First-principles data

Formula  Space group  Case  Theory  Result  experiment
bismuth oxide (Bi2O3)  P-42_1c  (100) face  r2SCAN meta-GGA  γ_surf 0.40 J/m²  -
triiron tetraselenide (Fe3Se4)  C2/m  -  r2SCAN meta-GGA  magnetic moment per atom 0.00 μB/atom  saturation moment per atom = 0.09857 μB (experimental value quoted from Adachi 1961)
magnesium nitride chloride (Mg2NCl)  R-3m  (0001) face  r²SCAN+rVV10  γ_surf 0.59 J/m²  -
Ti2Zn3Al3  Pmmm  -  r2SCAN meta-GGA  formation energy per atom -0.40 eV per atom  -